Relaxed structures from a DFT study of interstitial Fe in GeSe2 (I-42d)

They can include metastable forms and reference structures, such as a clean host or a free molecule. Learned potentials proposed many of the starting structures, and made any amorphous part.

A periodic cell (FeGe16Se32, charge +2, atomic moments summing to 3.7 μB), relaxed in r2SCAN+rVV10:
49
Lattice="-11.5864 0 0 0 -11.5864 0 -5.7932 -5.7932 9.6418" pbc="T T T"
Ge -5.779 -11.582 0.042
Ge -11.577 -5.79 0.057
Se -10.183 -10.171 1.202
Se -4.3 -10.134 1.18
Se -7.206 -7.21 1.199
Se -1.481 -7.226 1.192
Se -10.166 -4.285 1.21
Se -7.192 -1.491 1.202
Se -4.326 -4.403 1.331
Se -1.472 -1.401 1.328
Ge -11.603 -8.673 2.386
Ge -5.78 -8.708 2.376
Ge -11.607 -2.963 2.52
Ge -5.766 -2.821 2.52
Se -7.257 -10.165 3.523
Se -10.126 -7.224 3.538
Se -10.158 -13.046 3.631
Se -13.022 -10.112 3.614
Se -4.359 -7.272 3.61
Se -7.203 -4.323 3.636
Se -4.295 -13.004 3.703
Se -13.07 -4.376 3.705
Ge -8.676 -8.687 4.704
Ge -8.691 -14.481 4.822
Ge -2.906 -8.695 4.818
Ge -14.478 -14.483 4.93
Se -10.155 -10.089 5.936
Se -7.204 -7.279 5.936
Se -7.251 -13.019 6.018
Se -4.329 -10.162 6.015
Se -13.071 -7.243 6.028
Se -10.133 -4.383 5.986
Se -13.014 -13.048 6.111
Se -4.359 -4.333 6.106
Ge -8.756 -11.566 7.117
Ge -8.62 -5.812 7.11
Ge -14.47 -11.569 7.252
Ge -14.497 -5.809 7.26
Se -7.178 -10.119 8.306
Se -10.188 -7.267 8.3
Se -12.981 -15.975 8.421
Se -7.292 -15.97 8.428
Se -15.966 -12.99 8.437
Se -10.085 -12.99 8.434
Se -13.033 -10.098 8.45
Se -15.929 -7.276 8.468
Ge -11.597 -11.585 9.59
Fe -8.687 -8.703 9.633
Ge -5.794 -5.79 9.592

A periodic cell (FeGe16Se32, charge +4), relaxed in r2SCAN+rVV10:
49
Lattice="-11.5864 0 0 0 -11.5864 0 -5.7932 -5.7932 9.6418" pbc="T T T"
Ge -5.755 -11.597 0.12
Ge -11.581 -5.788 0.071
Se -4.268 -10.114 1.193
Se -1.519 -7.232 1.151
Se -7.165 -7.099 1.215
Se -10.197 -4.264 1.208
Se -4.189 -4.228 1.231
Se -7.169 -1.524 1.242
Se -10.244 -10.276 1.259
Se -1.631 -1.541 1.259
Ge -11.639 -8.665 2.359
Ge -5.767 -8.668 2.356
Ge -11.667 -3.037 2.568
Ge -5.713 -2.751 2.62
Se -7.263 -10.136 3.457
Se -10.148 -7.208 3.473
Se -10.194 -13.083 3.612
Se -13.041 -10.118 3.611
Se -4.364 -7.23 3.624
Se -7.126 -4.324 3.676
Se -4.204 -12.96 3.776
Se -13.097 -4.447 3.784
Ge -8.703 -8.672 4.635
Ge -2.935 -8.687 4.825
Ge -8.7 -2.919 4.807
Ge -14.436 -14.498 5.014
Se -10.225 -10.054 5.845
Se -7.177 -7.311 5.862
Se -7.274 -12.988 5.974
Se -4.364 -10.197 6.001
Se -10.129 -4.421 5.982
Se -13.082 -7.275 6.066
Se -12.976 -13.028 6.161
Se -4.347 -4.309 6.194
Ge -8.817 -11.518 7.014
Ge -8.574 -5.852 7.056
Ge -14.469 -11.564 7.273
Ge -14.502 -5.832 7.306
Se -7.271 -10.024 8.333
Se -12.89 -16.028 8.405
Se -7.321 -15.977 8.405
Se -16.019 -12.983 8.41
Se -10.04 -12.952 8.42
Se -13.042 -10.055 8.446
Se -10.032 -7.385 8.435
Se -15.949 -7.311 8.488
Ge -11.565 -11.541 9.532
Fe -8.642 -8.732 9.601
Ge -5.843 -5.81 9.556

A periodic cell (FeGe16Se32, charge +4, atomic moments summing to 3.8 μB), relaxed in r2SCAN+rVV10 with forces of up to 0.11 eV/Å left:
49
Lattice="-11.5864 0 0 0 -11.5864 0 -5.7932 -5.7932 9.6418" pbc="T T T"
Se -1.384 -7.051 1.101
Se -4.378 -10.152 1.215
Se -10.253 -10.129 1.207
Se -7.311 -7.317 1.171
Se -9.924 -4.313 1.2
Fe -2.242 -4.296 1.169
Se -7.301 -1.426 1.173
Se -4.569 -4.422 1.313
Se -1.404 -1.613 1.286
Ge -5.841 -8.728 2.427
Ge -11.637 -8.624 2.459
Ge -11.336 -2.869 2.461
Ge -5.896 -2.716 2.533
Se -4.236 -12.958 3.525
Se -12.958 -4.345 3.533
Se -7.302 -10.171 3.615
Se -13.087 -10.093 3.584
Se -10.13 -7.201 3.62
Se -4.423 -7.239 3.611
Se -10.017 -12.957 3.692
Se -7.185 -4.286 3.728
Ge -2.896 -14.455 4.797
Ge -8.69 -8.67 4.825
Ge -2.971 -8.67 4.811
Ge -8.652 -14.453 4.951
Se -12.959 -13.038 5.923
Se -4.331 -4.347 5.941
Se -4.362 -10.217 5.964
Se -13.087 -7.278 6.039
Se -7.272 -7.2 6.018
Se -10.175 -4.338 6.033
Se -7.185 -13.029 6.15
Se -10.129 -10.11 6.079
Ge -14.419 -11.59 7.131
Ge -14.497 -5.769 7.219
Ge -8.694 -11.576 7.256
Ge -8.762 -5.831 7.255
Se -12.968 -10.146 8.343
Se -13.015 -15.896 8.381
Se -15.801 -13.081 8.37
Se -10.203 -7.291 8.447
Se -15.941 -7.22 8.427
Se -7.34 -15.944 8.467
Se -10.028 -13.067 8.523
Se -7.137 -10.102 8.469
Ge -11.693 -11.734 9.534
Ge -11.611 -17.359 9.623
Ge -17.112 -11.572 9.589
Ge -5.852 -5.792 9.587

A periodic cell (FeGe16Se32, atomic moments summing to 2.2 μB), relaxed in r2SCAN+rVV10 with forces of up to 0.20 eV/Å left:
49
Lattice="-11.5864 0 0 0 -11.5864 0 -5.7932 -5.7932 9.6418" pbc="T T T"
Ge -5.793 -11.565 0.006
Se -10.247 -10.187 1.215
Se -4.304 -10.14 1.183
Se -1.492 -7.264 1.174
Se -7.134 -7.198 1.199
Se -10.222 -4.314 1.194
Se -7.165 -1.493 1.198
Se -4.193 -4.348 1.297
Se -1.581 -1.447 1.307
Ge -11.653 -8.684 2.401
Ge -5.747 -8.699 2.397
Ge -11.613 -2.912 2.484
Ge -5.742 -2.893 2.478
Se -7.249 -10.138 3.536
Se -10.143 -7.242 3.533
Se -10.123 -13.012 3.63
Se -7.249 -4.351 3.61
Se -4.332 -13.024 3.712
Se -13.037 -10.132 3.671
Se -4.338 -7.266 3.654
Se -13.048 -4.358 3.705
Ge -8.691 -8.682 4.729
Ge -8.665 -14.46 4.795
Ge -14.479 -14.485 4.904
Ge -14.494 -8.706 4.872
Se -10.141 -10.125 5.922
Se -7.229 -7.236 5.92
Se -7.217 -13.024 6.008
Se -10.115 -4.319 6.001
Se -12.998 -13.039 6.052
Se -4.306 -10.182 6.092
Se -13.076 -7.24 6.075
Se -4.36 -4.35 6.072
Ge -8.692 -11.554 7.141
Ge -8.667 -5.798 7.13
Ge -14.432 -11.621 7.298
Ge -14.524 -5.795 7.29
Se -7.246 -10.035 8.318
Se -10.216 -7.264 8.269
Se -7.272 -15.962 8.403
Se -10.101 -12.997 8.384
Se -13.08 -15.916 8.48
Se -15.805 -13.109 8.512
Se -13.005 -10.116 8.462
Se -15.954 -7.269 8.479
Fe -8.721 -8.642 9.521
Ge -5.798 -11.623 9.593
Ge -11.499 -11.542 9.619
Ge -5.873 -5.837 9.632

A periodic cell (FeGe16Se32, atomic moments summing to 3.7 μB), relaxed in r2SCAN+rVV10 with forces of up to 0.13 eV/Å left:
49
Lattice="-11.5864 0 0 0 -11.5864 0 -5.7932 -5.7932 9.6418" pbc="T T T"
Ge -11.289 -5.966 0.111
Se -10.298 -10.214 1.205
Se -4.375 -10.135 1.218
Se -1.343 -7.282 1.226
Se -7.205 -7.216 1.226
Se -4.388 -4.267 1.195
Fe -1.959 -3.396 1.155
Se -7.245 -1.411 1.183
Se -2.02 -1.001 1.186
Se -9.704 -4.827 1.411
Ge -11.198 -3.002 1.912
Ge -5.808 -8.703 2.427
Ge -5.812 -2.799 2.435
Ge -11.609 -8.761 2.514
Se -10.118 -13.049 3.441
Se -13.026 -4.369 3.403
Se -7.261 -10.152 3.609
Se -4.365 -7.269 3.634
Se -4.328 -13.045 3.684
Se -13.066 -10.153 3.748
Se -10.178 -7.333 3.75
Se -7.205 -4.264 3.655
Ge -14.432 -3.006 4.741
Ge -8.707 -14.366 4.767
Ge -8.663 -8.731 4.884
Ge -2.945 -8.689 4.89
Se -12.988 -13.124 5.93
Se -10.146 -4.282 5.891
Se -7.213 -12.978 6.032
Se -4.337 -10.228 6.043
Se -7.275 -7.215 6.046
Se -4.348 -4.371 6.004
Se -10.058 -10.148 6.18
Se -13.139 -7.27 6.166
Ge -14.429 -11.705 7.163
Ge -8.75 -5.707 7.159
Ge -8.601 -11.585 7.345
Ge -14.601 -5.811 7.333
Se -7.254 -15.817 8.238
Se -10.305 -7.135 8.243
Se -15.888 -13.187 8.306
Se -12.969 -10.239 8.331
Se -13.167 -15.896 8.498
Se -9.983 -13.064 8.573
Se -7.023 -10.195 8.633
Se -16.098 -7.228 8.557
Ge -11.63 -17.315 9.607
Ge -6.087 -17.344 9.638
Ge -11.553 -11.637 9.608

A periodic cell (FeGe16Se32, charge -2, atomic moments summing to 2.1 μB), relaxed in r2SCAN+rVV10 with forces of up to 0.20 eV/Å left:
49
Lattice="-11.5864 0 0 0 -11.5864 0 -5.7932 -5.7932 9.6418" pbc="T T T"
Ge -11.477 -11.513 0.283
Ge -5.992 -5.812 0.441
Se -7.558 -7.72 1.023
Se -9.882 -9.774 1.081
Se -4.376 -10.181 1.194
Se -1.43 -7.184 1.186
Se -10.239 -4.269 1.24
Se -7.112 -1.509 1.182
Se -4.052 -4.248 1.347
Se -1.7 -1.463 1.315
Ge -5.972 -8.816 2.326
Ge -11.46 -8.593 2.339
Ge -5.594 -2.825 2.435
Ge -11.727 -2.882 2.494
Se -12.984 -10.084 3.423
Se -4.431 -7.3 3.425
Se -7.146 -4.343 3.446
Se -10.119 -13.057 3.543
Se -7.228 -10.246 3.753
Se -10.164 -7.217 3.757
Se -4.389 -12.977 3.877
Se -12.971 -4.334 3.897
Ge -2.92 -8.688 4.628
Ge -8.631 -2.934 4.716
Ge -8.693 -8.739 4.83
Ge -14.491 -14.46 4.978
Se -4.293 -10.121 5.92
Se -7.179 -7.252 5.908
Se -13.106 -7.247 5.86
Se -7.299 -13.072 6.012
Se -10.193 -10.168 5.992
Se -10.053 -4.365 5.958
Se -4.38 -4.332 6.123
Se -13.027 -13.02 6.155
Ge -8.829 -11.673 7.237
Ge -14.549 -5.903 7.21
Ge -8.569 -5.792 7.172
Ge -14.423 -11.441 7.258
Se -7.217 -10.086 8.186
Se -10.077 -7.369 8.21
Se -13.002 -16.06 8.283
Se -15.984 -12.868 8.357
Se -7.216 -16.008 8.495
Se -13.042 -10.093 8.535
Se -15.928 -7.239 8.528
Se -10.204 -12.92 8.618
Ge -11.516 -5.86 9.544
Ge -5.837 -11.485 9.628
Fe -8.608 -8.671 9.568

A periodic cell (FeGe16Se32, charge -2, atomic moments summing to 3.7 μB), relaxed in r2SCAN+rVV10 with forces of up to 0.11 eV/Å left:
49
Lattice="-11.5864 0 0 0 -11.5864 0 -5.7932 -5.7932 9.6418" pbc="T T T"
Ge -5.814 -11.579 0.222
Ge -11.304 -5.844 0.508
Se -7.36 -1.804 1.018
Se -4.201 -9.91 1.096
Se -1.657 -7.548 1.092
Se -9.162 -4.197 1.088
Se -10.393 -10.23 1.229
Se -7.171 -7.162 1.225
Se -4.354 -4.401 1.247
Fe -1.742 -3.39 1.183
Se -1.95 -1.017 1.3
Ge -10.972 -3.011 1.917
Ge -11.82 -8.767 2.441
Ge -5.702 -8.639 2.37
Ge -5.869 -2.958 2.424
Se -7.246 -10.108 3.433
Se -13.078 -4.401 3.428
Se -10.233 -7.299 3.502
Se -4.371 -13.111 3.577
Se -10.128 -13.013 3.554
Se -4.409 -7.259 3.789
Se -13.046 -10.164 3.917
Se -7.107 -4.329 3.9
Ge -8.716 -8.699 4.688
Ge -2.92 -3.059 4.734
Ge -8.675 -14.368 4.805
Ge -14.571 -8.719 4.987
Se -13.09 -13.158 5.908
Se -7.34 -7.231 5.918
Se -10.173 -4.264 5.91
Se -10.085 -10.142 5.984
Se -7.216 -12.934 6.053
Se -4.378 -10.244 6.148
Se -4.403 -4.345 6.095
Se -13.167 -7.261 6.22
Ge -8.824 -5.782 7.129
Ge -14.508 -11.79 7.25
Ge -8.582 -11.443 7.294
Ge -14.585 -5.747 7.387
Se -12.848 -10.312 8.133
Se -7.315 -15.888 8.187
Se -10.304 -7.141 8.327
Se -9.987 -13.016 8.395
Se -15.914 -13.119 8.548
Se -16.126 -7.189 8.514
Se -13.119 -15.95 8.604
Se -7.03 -10.157 8.633
Ge -6.123 -17.352 9.623
Ge -11.512 -11.642 9.554

A periodic cell (FeGe16Se32, charge -4, atomic moments summing to 3.6 μB), relaxed in r2SCAN+rVV10 with forces of up to 0.11 eV/Å left:
49
Lattice="-11.5864 0 0 0 -11.5864 0 -5.7932 -5.7932 9.6418" pbc="T T T"
Ge -11.219 -5.755 0.168
Ge -6.058 -5.947 0.536
Se -3.961 -4.016 0.766
Se -7.122 -1.518 1.046
Se -10.221 -10.13 1.118
Se -1.309 -7.209 1.137
Se -1.951 -0.893 1.129
Se -7.716 -7.77 1.229
Se -4.516 -10.197 1.34
Fe -1.704 -3.227 1.29
Se -9.686 -4.91 1.75
Ge -10.906 -2.843 1.824
Ge -5.462 -2.861 2.156
Ge -11.638 -8.748 2.424
Ge -6.121 -8.835 2.493
Se -6.917 -4.3 3.346
Se -9.854 -13.03 3.493
Se -13.204 -10.143 3.53
Se -4.549 -7.303 3.53
Se -12.87 -4.189 3.49
Se -4.369 -12.994 3.669
Se -7.275 -10.345 3.916
Se -10.247 -7.477 3.854
Ge -8.352 -14.355 4.741
Ge -3.031 -8.673 4.749
Ge -2.83 -2.903 4.708
Ge -8.871 -8.992 5.064
Se -9.952 -4.301 5.662
Se -4.333 -10.263 5.926
Se -13.01 -13.058 5.961
Se -7.354 -7.392 6.04
Se -13.182 -7.238 5.961
Se -4.311 -4.302 5.975
Se -7.404 -12.944 6.331
Se -10.322 -10.316 6.282
Ge -8.684 -5.699 7.054
Ge -14.407 -11.597 7.225
Ge -14.578 -5.806 7.252
Ge -8.959 -11.705 7.905
Se -7.154 -15.833 8.117
Se -10.274 -7.053 8.15
Se -13.082 -15.869 8.289
Se -15.909 -13.067 8.334
Se -13.13 -10.22 8.545
Se -16.051 -7.252 8.506
Se -10.721 -13.225 8.556
Se -6.589 -9.793 8.805
Ge -11.637 -17.286 9.529
Ge -6.009 -17.313 9.59

A periodic cell (FeGe16Se32, charge -3, atomic moments summing to 1.3 μB), relaxed in r2SCAN+rVV10 with forces of up to 0.11 eV/Å left:
49
Lattice="-11.5864 0 0 0 -11.5864 0 -5.7932 -5.7932 9.6418" pbc="T T T"
Ge -11.254 -5.84 0.146
Ge -5.912 -5.872 0.44
Se -3.947 -3.866 0.878
Se -10.178 -10.098 1.112
Se -7.585 -7.68 1.09
Se -1.903 -0.932 1.089
Se -1.316 -7.24 1.194
Se -7.125 -1.507 1.153
Se -4.472 -10.203 1.294
Fe -1.742 -3.212 1.331
Se -9.668 -4.839 1.593
Ge -11.21 -3.114 2.115
Ge -5.486 -2.823 2.301
Ge -11.613 -8.775 2.443
Ge -6.051 -8.789 2.411
Se -10.046 -13.082 3.41
Se -4.487 -7.293 3.483
Se -13.059 -4.368 3.522
Se -6.977 -4.285 3.466
Se -13.162 -10.169 3.583
Se -4.339 -12.97 3.786
Se -7.27 -10.269 3.815
Se -10.23 -7.427 3.809
Ge -8.501 -14.385 4.677
Ge -3.019 -8.685 4.746
Ge -14.439 -2.94 4.797
Ge -8.78 -8.87 4.998
Se -10.032 -4.288 5.724
Se -12.999 -13.094 6.017
Se -4.361 -10.213 5.954
Se -13.154 -7.274 5.976
Se -7.309 -7.292 6.032
Se -4.343 -4.353 6.041
Se -7.338 -12.959 6.112
Se -10.201 -10.235 6.249
Ge -8.703 -5.674 7.091
Ge -14.412 -11.58 7.195
Ge -14.577 -5.87 7.245
Ge -8.789 -11.667 7.66
Se -10.291 -7.066 8.149
Se -7.22 -15.797 8.191
Se -15.917 -13.076 8.284
Se -13.166 -15.94 8.387
Se -10.444 -13.144 8.526
Se -13.071 -10.23 8.477
Se -16.082 -7.249 8.475
Se -6.807 -9.946 8.865
Ge -11.645 -17.328 9.567
Ge -5.968 -17.284 9.592

A periodic cell (FeGe16Se32, charge -1, atomic moments summing to 1.5 μB), relaxed in r2SCAN+rVV10 with forces of up to 0.14 eV/Å left:
49
Lattice="-11.5864 0 0 0 -11.5864 0 -5.7932 -5.7932 9.6418" pbc="T T T"
Ge -0.081 -0.063 0.037
Ge -5.733 -5.73 0.078
Se -10.256 -10.157 1.223
Se -4.274 -10.095 1.163
Se -7.192 -7.282 1.193
Se -1.527 -7.264 1.159
Se -10.24 -4.321 1.198
Se -7.113 -1.429 1.157
Se -4.125 -4.29 1.351
Se -1.597 -1.441 1.382
Ge -11.696 -8.679 2.397
Ge -5.721 -8.715 2.373
Ge -5.713 -2.808 2.434
Ge -11.625 -2.939 2.505
Se -7.235 -10.166 3.499
Se -10.159 -7.268 3.522
Se -7.195 -4.307 3.578
Se -10.127 -13.064 3.652
Se -13.062 -10.096 3.714
Se -4.342 -7.247 3.662
Se -4.325 -12.989 3.751
Se -13.024 -4.356 3.789
Ge -8.675 -8.718 4.681
Ge -8.647 -2.911 4.825
Ge -14.496 -14.472 4.938
Ge -14.508 -8.655 4.916
Se -10.137 -10.183 5.833
Se -7.178 -7.237 5.78
Se -7.21 -13.036 6.027
Se -10.093 -4.381 6.022
Se -4.418 -4.354 6.026
Se -12.995 -13.02 6.054
Se -4.327 -10.153 6.109
Se -13.085 -7.192 6.125
Ge -8.705 -11.543 7.135
Ge -8.646 -5.933 7.093
Ge -14.422 -11.59 7.301
Ge -14.57 -5.739 7.317
Se -10.097 -7.481 8.184
Se -7.232 -10.02 8.279
Se -7.297 -16.065 8.395
Se -10.111 -12.941 8.402
Se -15.763 -13.096 8.527
Se -13.016 -10.103 8.485
Se -15.984 -7.267 8.479
Se -13.3 -15.819 8.579
Fe -8.647 -8.665 9.548
Ge -11.536 -5.712 9.467
Ge -5.812 -11.637 9.573

A periodic cell (FeGe16Se32, charge -1, atomic moments summing to 2.8 μB), relaxed in r2SCAN+rVV10:
49
Lattice="-11.5864 0 0 0 -11.5864 0 -5.7932 -5.7932 9.6418" pbc="T T T"
Fe -2.718 -3.059 0.005
Ge -0.098 -0.061 0.027
Ge -11.581 -5.866 0.068
Se -7.08 -1.269 0.994
Se -4.262 -10.02 1.051
Se -1.541 -7.256 1.204
Se -10.21 -4.327 1.239
Se -10.312 -10.193 1.293
Se -7.083 -7.176 1.263
Se -4.25 -4.352 1.355
Se -1.546 -1.454 1.406
Ge -5.824 -2.705 2.303
Ge -5.634 -8.732 2.37
Ge -11.706 -8.691 2.467
Ge -11.618 -2.946 2.544
Se -7.224 -10.176 3.411
Se -10.138 -7.28 3.541
Se -7.222 -4.265 3.495
Se -4.33 -12.964 3.614
Se -10.154 -13.096 3.701
Se -4.315 -7.231 3.711
Se -13.071 -10.056 3.818
Se -13.072 -4.341 3.771
Ge -8.605 -8.733 4.653
Ge -8.681 -2.991 4.846
Ge -3.001 -14.448 4.89
Ge -14.481 -8.582 5.012
Se -7.126 -7.216 5.708
Se -10.058 -10.23 5.793
Se -7.204 -13.109 6.006
Se -4.5 -4.34 5.96
Se -13.076 -13.039 6.066
Se -10.092 -4.449 6.112
Se -4.32 -10.114 6.155
Se -13.087 -7.109 6.258
Ge -8.661 -11.607 7.104
Ge -8.63 -6.068 7.132
Ge -14.457 -11.58 7.325
Ge -14.627 -5.602 7.363
Se -9.923 -7.686 8.21
Se -7.086 -10.187 8.3
Se -7.345 -16.096 8.411
Se -10.087 -12.995 8.378
Se -16.026 -7.23 8.436
Se -12.994 -10.108 8.487
Se -15.857 -13.053 8.563
Se -13.564 -15.656 8.72
Ge -11.513 -5.545 9.101
Ge -11.488 -11.546 9.632

A periodic cell (FeGe16Se32, charge -1, atomic moments summing to 4.2 μB), relaxed in r2SCAN+rVV10 with forces of up to 0.12 eV/Å left:
49
Lattice="-11.5864 0 0 0 -11.5864 0 -5.7932 -5.7932 9.6418" pbc="T T T"
Ge -11.591 -5.78 0.079
Fe -2.805 -2.966 0.104
Se -10.308 -10.157 1.135
Se -4.249 -10.018 1.102
Se -7.068 -7.177 1.182
Se -1.536 -7.215 1.186
Se -7.134 -1.358 1.154
Se -10.199 -4.306 1.292
Se -4.276 -4.428 1.391
Se -1.481 -1.395 1.404
Ge -11.694 -8.699 2.385
Ge -5.654 -8.693 2.374
Ge -5.849 -2.813 2.434
Ge -11.568 -2.881 2.598
Se -7.234 -10.168 3.374
Se -10.141 -7.284 3.464
Se -4.313 -12.995 3.609
Se -7.22 -4.295 3.611
Se -10.12 -13.049 3.73
Se -13.055 -10.081 3.726
Se -4.338 -7.228 3.732
Se -13.08 -4.317 3.726
Ge -8.633 -8.734 4.605
Ge -2.962 -14.438 4.907
Ge -14.477 -8.632 4.96
Ge -8.686 -14.555 5.051
Se -7.197 -7.25 5.748
Se -10.048 -10.191 5.818
Se -7.057 -12.865 5.942
Se -4.432 -4.316 6.042
Se -13.059 -13.045 6.117
Se -4.341 -10.16 6.086
Se -13.054 -7.115 6.126
Se -10.35 -4.673 6.082
Ge -8.58 -11.547 7.085
Ge -8.759 -6.061 7.08
Ge -14.462 -11.555 7.315
Ge -14.554 -5.686 7.325
Se -10.034 -7.686 8.211
Se -7.417 -16.114 8.343
Se -10.042 -12.963 8.318
Se -7.122 -10.083 8.348
Se -16.009 -7.269 8.393
Se -12.984 -10.081 8.463
Se -15.878 -12.984 8.573
Se -13.364 -15.803 8.678
Ge -11.489 -5.717 9.373
Ge -11.47 -11.544 9.57
Ge -5.894 -5.846 9.563

A periodic cell (FeGe16Se32, charge +1, atomic moments summing to 2.9 μB), relaxed in r2SCAN+rVV10:
49
Lattice="-11.5864 0 0 0 -11.5864 0 -5.7932 -5.7932 9.6418" pbc="T T T"
Ge -0.031 -5.76 0.032
Ge -5.748 -0.028 0.02
Se -10.2 -10.167 1.196
Se -4.289 -10.141 1.168
Se -7.181 -7.208 1.182
Se -1.498 -7.227 1.175
Se -10.201 -4.296 1.227
Se -7.169 -1.489 1.216
Se -4.26 -4.382 1.332
Se -1.529 -1.422 1.332
Ge -11.618 -8.667 2.374
Ge -5.766 -8.712 2.362
Ge -11.628 -2.925 2.515
Ge -5.745 -2.866 2.505
Se -7.258 -10.151 3.508
Se -10.129 -7.231 3.526
Se -10.151 -13.043 3.63
Se -13.024 -10.11 3.616
Se -4.357 -7.275 3.615
Se -7.236 -4.343 3.604
Se -4.323 -13.018 3.734
Se -13.049 -4.363 3.738
Ge -8.679 -8.686 4.708
Ge -2.902 -8.693 4.825
Ge -8.68 -2.9 4.808
Ge -14.485 -14.485 4.939
Se -10.147 -10.11 5.913
Se -7.211 -7.25 5.905
Se -7.23 -13.022 5.981
Se -4.319 -10.159 6.027
Se -13.074 -7.238 6.038
Se -10.131 -4.345 6.004
Se -13.023 -13.051 6.127
Se -4.363 -4.336 6.122
Ge -8.712 -11.562 7.109
Ge -8.653 -5.822 7.113
Ge -14.463 -11.562 7.277
Ge -14.508 -5.815 7.28
Se -7.203 -10.082 8.295
Se -10.167 -7.307 8.291
Se -12.987 -15.991 8.443
Se -7.284 -15.988 8.412
Se -10.091 -12.98 8.398
Se -15.964 -12.975 8.459
Se -13.023 -10.098 8.476
Se -15.935 -7.277 8.493
Ge -11.543 -11.56 9.611
Fe -8.683 -8.694 9.627
Ge -5.833 -5.815 9.626

A periodic cell (FeGe16Se32, charge +1, atomic moments summing to 4.3 μB), relaxed in r2SCAN+rVV10 with forces of up to 0.11 eV/Å left:
49
Lattice="-11.5864 0 0 0 -11.5864 0 -5.7932 -5.7932 9.6418" pbc="T T T"
Ge -11.572 -5.772 0.023
Ge -5.786 -0.024 0.036
Ge -11.485 -11.52 0.163
Se -9.95 -9.827 1.072
Se -4.327 -10.171 1.197
Se -7.295 -7.311 1.165
Se -1.427 -7.186 1.212
Se -10.201 -4.28 1.214
Se -7.212 -1.496 1.212
Se -4.357 -4.43 1.336
Se -1.65 -1.55 1.374
Ge -5.81 -8.725 2.377
Ge -11.478 -8.613 2.361
Ge -11.717 -2.993 2.502
Ge -5.782 -2.84 2.518
Se -12.949 -10.11 3.492
Se -4.338 -7.279 3.54
Se -10.21 -13.069 3.565
Se -7.231 -10.144 3.631
Se -7.243 -4.334 3.612
Se -10.129 -7.167 3.671
Se -4.366 -13.033 3.771
Se -13.059 -4.422 3.806
Ge -2.836 -8.699 4.714
Ge -8.674 -8.659 4.781
Ge -8.738 -2.898 4.785
Ge -14.497 -14.509 4.948
Se -4.283 -10.123 5.926
Se -13.018 -7.26 5.94
Se -7.288 -13.024 5.962
Se -10.173 -10.088 5.978
Se -7.189 -7.274 6.019
Se -10.112 -4.385 6.016
Se -13.032 -13.03 6.089
Se -4.357 -4.348 6.146
Ge -8.785 -11.608 7.118
Ge -14.469 -11.523 7.212
Ge -14.492 -5.885 7.225
Ge -8.556 -5.743 7.186
Se -7.181 -10.152 8.244
Se -10.194 -7.239 8.266
Se -12.972 -16.034 8.375
Se -15.974 -12.949 8.366
Se -7.218 -15.929 8.467
Se -10.107 -13.004 8.469
Se -13.041 -10.11 8.476
Se -15.894 -7.243 8.501
Ge -11.653 -11.631 9.639
Fe -8.749 -8.775 9.574

A periodic cell (FeGe16Se32, charge +3, atomic moments summing to 4.4 μB), relaxed in r2SCAN+rVV10 with forces of up to 0.13 eV/Å left:
49
Lattice="-11.5864 0 0 0 -11.5864 0 -5.7932 -5.7932 9.6418" pbc="T T T"
Ge -5.819 -11.561 0.076
Ge -11.531 -5.811 0.082
Se -10.195 -10.191 1.206
Se -4.308 -10.148 1.193
Se -7.19 -7.207 1.2
Se -1.462 -7.229 1.189
Se -10.146 -4.285 1.221
Se -7.222 -1.491 1.206
Se -4.349 -4.364 1.312
Se -1.465 -1.433 1.312
Ge -11.602 -8.677 2.403
Ge -5.766 -8.701 2.396
Ge -11.592 -2.995 2.551
Ge -5.798 -2.789 2.552
Se -7.241 -10.157 3.542
Se -10.128 -7.22 3.545
Se -10.169 -13.032 3.627
Se -13.019 -10.133 3.616
Se -4.343 -7.25 3.605
Se -7.214 -4.331 3.631
Se -4.294 -12.988 3.703
Se -13.078 -4.398 3.703
Ge -8.676 -8.682 4.707
Ge -2.903 -8.695 4.806
Ge -8.698 -2.889 4.807
Ge -14.481 -14.488 4.922
Se -10.151 -10.089 5.948
Se -7.249 -13.032 6.012
Se -4.331 -10.148 6.019
Se -7.203 -7.28 5.95
Se -13.067 -7.249 6.029
Se -10.129 -4.368 5.992
Se -13.023 -13.038 6.092
Se -4.356 -4.338 6.102
Ge -8.769 -11.594 7.101
Ge -8.601 -5.783 7.098
Ge -14.466 -11.559 7.246
Ge -14.506 -5.821 7.258
Se -7.177 -10.147 8.302
Se -10.181 -7.235 8.312
Se -12.993 -15.969 8.421
Se -7.304 -15.932 8.435
Se -15.948 -12.999 8.435
Se -10.069 -13.021 8.444
Se -13.016 -10.092 8.438
Se -15.95 -7.285 8.454
Ge -11.605 -11.613 9.548
Fe -8.69 -8.712 9.612
Ge -5.793 -5.765 9.552

A periodic cell (FeGe16Se32, charge +3, atomic moments summing to 4.4 μB), relaxed in r2SCAN+rVV10 with forces of up to 0.15 eV/Å left:
49
Lattice="-11.5864 0 0 0 -11.5864 0 -5.7932 -5.7932 9.6418" pbc="T T T"
Se -10.185 -10.026 1.014
Se -7.209 -1.506 0.996
Se -1.433 -7.262 1.139
Se -7.253 -7.237 1.144
Se -4.354 -4.309 1.142
Se -1.474 -1.361 1.146
Se -4.335 -10.194 1.183
Se -10.14 -4.305 1.165
Fe -8.682 -11.556 2.262
Ge -5.768 -8.667 2.281
Ge -11.621 -2.849 2.289
Ge -5.765 -2.914 2.413
Ge -11.617 -8.626 2.451
Se -7.294 -4.313 3.538
Se -10.15 -12.96 3.638
Se -4.358 -13.008 3.569
Se -13.028 -10.131 3.588
Se -7.229 -10.142 3.645
Se -4.381 -7.262 3.568
Se -10.084 -7.212 3.551
Se -12.978 -4.269 3.582
Ge -8.606 -14.445 4.847
Ge -2.902 -8.681 4.787
Ge -2.913 -2.87 4.777
Ge -8.773 -8.667 4.863
Se -10.139 -4.291 5.941
Se -13.058 -13.031 5.993
Se -7.195 -12.968 6.016
Se -10.18 -10.149 6.036
Se -4.35 -10.105 5.994
Se -13.035 -7.216 5.956
Se -7.244 -7.234 5.954
Se -4.344 -4.346 5.953
Ge -8.694 -5.755 7.132
Ge -14.501 -11.569 7.182
Ge -8.687 -11.567 7.241
Ge -14.481 -5.775 7.155
Se -13.034 -15.863 8.336
Se -7.235 -15.893 8.324
Se -10.125 -7.205 8.346
Se -15.964 -12.993 8.382
Se -10.119 -13.032 8.421
Se -13.025 -10.145 8.379
Se -7.261 -10.092 8.423
Se -15.899 -7.246 8.376
Ge -5.834 -5.822 9.472
Ge -11.556 -5.703 9.483
Ge -11.582 -11.582 9.593
Ge -5.807 -11.539 9.601
